[r2SCAN] trigonal Sc-Rh-Pd-Sn compound ScRhPdSn₂ (P3m1, No. 156): total magnetic moment per atom = 0.00 Bohr magnetons per atom
[r2SCAN+rVV10] trigonal lead magnesium fluoride (Pb₂MgF₆) (P3̄m1, No. 164): total magnetic moment per atom = 0.00 Bohr magnetons per atom
[HSE06+D3] Sn2P2Se6 (R-3): heat of formation = -0.25 eV/atom
[r2SCAN] NaBi2InO6 (R3): computed bandgap energy = 1.55 eV
[r2SCAN+rVV10] Ruddlesden-Popper barium orthoplumbate (I4/mmm, No. 139): heat of formation = -2.29 eV/atom
[r2SCAN+rVV10] orthorhombic Ni-Rh-Bi compound NiRhBi₆ (Pmc2₁, No. 26): atomic volume = 26.4 Å³ per atom
[r2SCAN] hexagonal Lu-Pb compound LuPb₂ (P6₂22, No. 180): ρ = 11.84 g/cc, energy relative to the most stable decomposition products = 80 meV atom⁻¹, cohesion energy = 3.59 eV/atom, total density of states (TDOS) at EF = 0.69 per eV per atom
[a learned potential, quasi-harmonic to first order, on a structure that the potential relaxed and DFT didn't] tetragonal tungsten gallium silicide (W₅GaSi₂) (I4/mcm, No. 140): linear thermal expansion coefficient αc at 300 K calculated with a machine learning interatomic potential = 12.5 ×10⁻⁶ K⁻¹
[r2SCAN] orthorhombic MoSeTe (Pnma, No. 62): computed bandgap energy = 1.16 eV
[r2SCAN] monoclinic nickel bismuth bromide (NiBi₆Br) (Cm, No. 8): lowest intraband plasma frequency over all polarization directions = 0.73 eV, maximum plasma frequency over all directions = 3.53 eV, r.m.s. velocity on the Fermi surface = 4.62 10⁵ m/s, product of bulk resistivity and electron mean free path = 50.9 10⁻¹⁶ Ω m², resistivity × electron MFP, best axis = 18.9 10⁻¹⁶ Ω m², resistivity × electron MFP, worst axis = 371.8 10⁻¹⁶ Ω m²
[r2SCAN+rVV10] PbO (C2/c): atomic volume = 19.0 Å³ per atom; vs measured: PbO (P4/nmm): volume = 19.64 Å³/atom (2 K, diffraction)
[r2SCAN+rVV10] rhombohedral scandium copper nitride (Sc₃CuN) (R3̄c, No. 167): computed bandgap energy = 0.00 eV